Calculated properties

Calculations on a neutral F vacancy (2-fold site) in Y3SiF5 (space group #189) (27-site supercell) with LDA (remark: doubtful) yield a net spin moment of the cell of 0.112 μB and a largest spin moment on one atom of 0.028 μB.

Calculations on neutral antisite P on the Al sublattice (3-fold site) in Al2NP (space group #160) (28-site supercell) with PBE (remark: doubtful) yield a net spin moment of the cell of 0.296 μB and a largest spin moment on one atom of 0.104 μB.

Calculations on pyrochlore La2Hf2O7 (space group #227) with PW91 yield a formation energy of -3.66 eV per atom.

Calculations on the (100) surface of Hg2ZnSeTe2 (space group #44) (8.8 Å slab) with HSEsol yield an electron affinity of 4.19 eV.

With PBE, we obtain for O-site N (site 1 of 2) in SnSiO4 (space group #20) (substitution level 1/16) (remark: doubtful) a largest spin moment on one atom of 0.549 μB.

With optB86b-vdW, we obtain for Sr2ZrSnO6 (space group #12) (remark: doubtful: it includes the strain energy of another functional's geometry) a formation energy of -3.04 eV per atom.

With SevenNet-0 (machine-learned potential), we obtain for N-site C (next to 2 Hf and 4 Ti) in HfTi4N5 (space group #12) (substitution level 1/15) a substitution energy of 1.61 eV.

Calculations on the (11-20) surface of Al3PAsSb (space group P3m1) (6.2 Å film) with PBE yield an ionization potential of 5.12 eV.

Calculations on Hf3ZrN4Cl4 (space group #8) with SevenNet-l3i5+D3(BJ) (machine-learned potential) (remark: without LO-TO splitting) yield a highest zone-center phonon frequency of 668 cm⁻¹.

Calculations on Ti-site Zr in Hf3TiN4 (space group #221) (substitution level 1/4) with rev-vdW-DF2 (remark: doubtful: it includes the strain energy of another functional's geometry) yield a substitution energy of -0.09 eV.

Calculations on Al3GaP2As2 (space group Pm) with GFN1-xTB (tight binding) yield a volume of 21.8 Å³ per atom.

Calculations on the (100) surface of MgNb2O6 (space group #113) (7.1 Å slab) with PBE yield an ionization potential of 7.78 eV.

With PBE, we obtain for Co5NiCu2 (space group P2/m) a density of states within about 0.4 eV of the Fermi level of 1.024 states/eV per atom, a spin polarisation near the Fermi level of -64.41 % and a largest spin moment on one atom of 1.617 μB.

With PBE, we obtain for the (110) surface of CoPdNi (space group I4mm) (3.7 Å film) a density of states within about 0.2 eV of the Fermi level of 1.343 states/eV per atom, a spin polarisation near the Fermi level of -74.16 % and a largest spin moment on one atom of 2.005 μB.

With PBE, we obtain for a neutral O vacancy (4-fold site) in PbGeO4 (space group #65) (24 atoms per supercell, pure elements as reference) (remark: doubtful) a formation energy of 0.96 eV.

Calculations on NaLiTa2O6 (space group #146) with MACE-MPA-0 (machine-learned potential) yield a shear modulus (Hill average) of 70.68 GPa, a Young's modulus (Hill average) of 172.7 GPa, an elastic constant C11 of 200.6 GPa, an elastic constant C12 of 40.98 GPa, an elastic constant C13 of 60.74 GPa and an elastic constant C33 of 206.3 GPa.

With PBEsol, we obtain for Cu6ZnBi (space group P-6m2) a volume of 13.6 Å³ per atom.

With r2SCAN, we obtain for the (001) surface of ThPd (space group #62) (14.5 Å slab) a density of states within about 0.2 eV of the Fermi level of 0.895 states/eV per atom.

With WC, we obtain for SnSi2Ge3C6 (space group #8) (remark: doubtful: it includes the strain energy of another functional's geometry) an energy of mixing from SnSi5C6 and SnGe5C6 in the Cm structure of 7.983 meV/atom.

Experimentally, bulk BiSbSe2Te (tetradymite solid solution, R-3m) has a band gap of 0.3 eV (77 K, scanning tunneling spectroscopy). With PBE+D3(BJ), we obtain for a two-dimensional structure of BiSbSe2Te (space group #160) (3L) a computed smallest direct gap of 0.488 eV.

Calculations on the (110) surface of Zr5CN4 (space group #139) (6.9 Å slab) with PBE yield a mean distance to the nearest neighbour of 2.241 Å, a distance between the film's outermost nuclei of 4.789 Å and a shortest distance between two atoms of 2.160 Å.

Calculations on the (010) surface of GeSiO4 (space group Cmmm) (12.4 Å film) with PBEsol yield an ionization potential of 7.84 eV.

Calculations on the (11-20) surface of wurtzite BN (12.8 Å slab) with PBEsol (remark: doubtful: it includes the strain energy of another functional's geometry) yield a surface energy of 2.53 J/m².

Calculations on the (010) surface of Hf2TiCN2 (space group Imm2) (6.8 Å film) with PBE yield a work function of 2.77 eV.

With rev-vdW-DF2, we obtain for TiGeSi (space group #43) a computed band gap of 0.00 eV.

With PBE, we obtain for MgHg3S2O2 (space group #156) a formation energy of -0.52 eV per atom.

With PBEsol, we obtain for the (010) surface of TiPdSi2 (space group #11) (3.5 Å slab) a work function of 4.61 eV.

With HSE06@PBE, we obtain for Rb2BrI (space group P4/mmm) a computed band gap of 4.99 eV.

Calculations on the (0001) surface of TaGe2 (space group P6222) (6.8 Å film) with r2SCAN yield a density of states within about 0.2 eV of the Fermi level of 0.882 states/eV per atom.

Calculations on a (11-20) slab of LiInS2 (thickness ≈ 8 Å, indices referred to the ordered cell, Se substituted for the outermost S) with PBE+D4 yield an electron affinity of 4.07 eV.

Experimentally, GaP (F-43m) has a volume of 20.24 Å³/atom (diffraction). Calculations on zinc-blende GaP (space group F-43m) with PET-MAD-S 1.6 (machine-learned potential) yield a volume of 20.2 Å³ per atom.

With r2SCAN, we obtain for Ga2Al3Sb5 (space group #5) a lattice constant a of 13.77 Å, a lattice constant b of 6.164 Å and a lattice constant c of 9.734 Å.